Simulation summary

We ran GGA-PBE on GeSi₂N₄ in Pm (+1.5% [100] uniaxial strain) and found that its E_strain is 2.066 meV/atom and its longitudinal stress in uniaxial tension (+) or compression (−) is 4.039 GPa.
We ran GGA-PBEsol on Al₃PSb₂ in P3m1 and found that its calculated smallest direct gap is 0.270 eV.
We ran GGA-PBEsol on PdPtSbSn in P3m1 and found that its DOS within ~0.2 eV of EF is 0.432 states/eV per atom and its ⟨vF⟩ is 7.191 10⁵ m/s.
We ran PET-MAD-S 1.6+D3(BJ) (machine-learned potential) on Ga₄Te₂SeS in P3m1 and found that its Voigt–Reuss–Hill shear modulus is 19.13 GPa, its Young's modulus (Voigt–Reuss–Hill average) is 47.31 GPa, its stiffness matrix element C11 is 86.56 GPa, its stiffness matrix element C12 is 22.60 GPa, its stiffness matrix element C13 is 10.26 GPa and its stiffness matrix element C33 is 36.97 GPa.
We ran AM05 on Cu₂ZnSnO₄ in P3̄m1 (biaxially strained by +2.25% in the (0001) plane) and found that its magnetic moment per atom is 0.00 μB per atom.
When V6GeSi in Pm-3 is calculated with AM05, the DOS within ~0.2 eV of EF is 1.403 states/eV per atom.
When SiSSe in P3m1 is calculated with r2SCAN+rVV10, the average volume per atom is 19.9 Å³ per atom.
We ran rVV10 on MgGe₂PbO₅ in P3m1 (at the lattice parameters of MgGe₂SnO₅) and found that its average nearest-neighbor distance is 2.086 angstrom and its mean Pb-site bond distance (CN = 6) is 2.228 angstrom.
We ran revPBE on TiMoN2 in P-6m2 and found that its DOS within ~0.2 eV of EF is 0.338 states/eV per atom and its ⟨vF⟩ is 2.083 10⁵ m/s.
We ran PW91 on YAlN₂ in P3m1 and found that its harmonic mean of the directional hole effective masses is 1.921 m0.
When In₂Ga₂P₃Sb in Amm2 (Pm ordering) is calculated with PBE0 (remark: doubtful: it includes the strain energy of another functional's geometry), the configurational energy (Amm2 ordering taken as zero) is 3.131 meV/atom.
Experimentally, CuO (C2/c) at ambient pressure has a volume of 9.85 Å³/atom (diffraction). When cupric oxide (CuO) in P6₃/mmc (at 1.5 GPa) is calculated with PBE+D3(BJ), the average volume per atom is 12.2 Å³ per atom.
We ran PBE+D3(BJ) on AlB₆N₇ in Fmm2 (at 2 GPa) and found that its harmonic mean of the directional hole effective masses is 1.208 m0.
We ran revPBE on Cs₂LiAlH₆ in Fm3̄m and found that its average volume per atom is 16.0 Å³ per atom.
We ran GGA-PBEsol on InNbS₄ in I4̄ and found that its average volume per atom is 26.1 Å³ per atom.
We ran DFT-LDA on HfZrNb3CN4 in Imm2 (-3% biaxial strain in the (001) plane) and found that its DOS within ~0.2 eV of EF is 0.362 states/eV per atom.